First-principles data

At the PBEsol level, TiRhCu (space group C2/c) (+4.5% biaxial strain in the (010) plane) shows a wavenumber of the lowest-lying optical phonon at the Brillouin zone centre (negative if imaginary) of 31.09 cm-1.
According to r2SCAN, AlAsO4 (space group I-4) (+2% biaxial strain in the (001) plane) has an atomic volume of 16.8 A^3/atom. In experiments on unstrained AlAsO4 (P3121), the volume is 13.63 Å³/atom (293 K, diffraction).
According to vdW-DF-cx, ordered Cs0.5Rb0.5Te (space group Pmc21) has a calculated electronic band gap of 0.97 eV.
At the MACE-MPA-0 (machine-learned potential) level, D019 Fe3Sn (space group P63/mmc) (under biaxial strain of +2.4% in the (0001) plane) (remark: without LO-TO splitting) shows a maximum zone-center phonon frequency (no LO-TO splitting) of 173 cm-1.
At the PBEsol0 level, Ag2AlBS4 (space group I-4) (+1.5% biaxial strain in the (001) plane, other dimensions held) shows a calculated electronic band gap of 3.70 eV.
According to MN12-SX, Ga3AlAs2Sb2 (space group P3m1) has a calculated electronic band gap of 0.18 eV.
At the PBEsol level, Mg3Zn3S4Te2 (space group P3m1) shows a ΔEf of -0.82 eV/atom.
At the HSE06 level, ordered K1.5Li0.5O (space group Pn-3m) shows a ρ of 2.227 g/cm³, an average nearest-neighbor distance ⟨dNN⟩ of 2.664 Å, a lattice parameter along the a axis of 6.153 Å, an average distance from Li to its 4 nearest neighbors of 2.664 Å and an average distance from K to its 4 nearest neighbors of 2.664 Å.
At the PBEsol level, HfTi3CN (space group Amm2) shows a density of electronic states g(E) within roughly 0.2 eV on either side of the Fermi level of 0.562 states/eV per atom, a G_VRH of 121.5 GPa, a VRH Young's modulus of 304.1 GPa, a Poisson's ratio (Hill) of 0.251, a longitudinal acoustic velocity (polycrystalline average) of 7.077 km s⁻¹ and an isotropic aggregate VS of 4.080 km s⁻¹.
According to DD-RSH-CAM, Sr3Ti2SnO9 (space group P-3m1) (-3.6% axial strain in the [11-20] direction) has a calculated electronic band gap of 5.44 eV.
According to r2SCAN, CuAl3P2Se2 (space group P-4m2) has an atomic volume of 21.1 A^3/atom.
According to SCAN+rVV10, K2Li2TiS4 (space group C222) (remark: doubtful) has a conduction-band effective mass of 1.78 mₑ.
According to LDA, Al2Tl2SSe3 (space group P3m1) (under biaxial strain of -3% in the (0001) plane) (remark: without LO-TO splitting) has a maximum zone-center phonon frequency (no LO-TO splitting) of 410 cm-1.
At the MACE-MPA-0 (machine-learned potential) level, NbMoPtAl5 (space group Pmm2) shows an atomic volume of 15.2 A^3/atom.
According to HISS, Li2TlGaTe4 (space group I-4) has a calculated electronic band gap of 1.87 eV.
According to PBEsol, SbBPAs (space group Pmm2) has a density of electronic states g(E) within roughly 0.2 eV on either side of the Fermi level of 0.219 states/eV per atom, an average band velocity magnitude at EF of 7.514 10⁵ m/s, a direction-averaged Drude plasma frequency of 4.413 eV and a direction-averaged ρλ of 24.07 10⁻¹⁶ Ω m².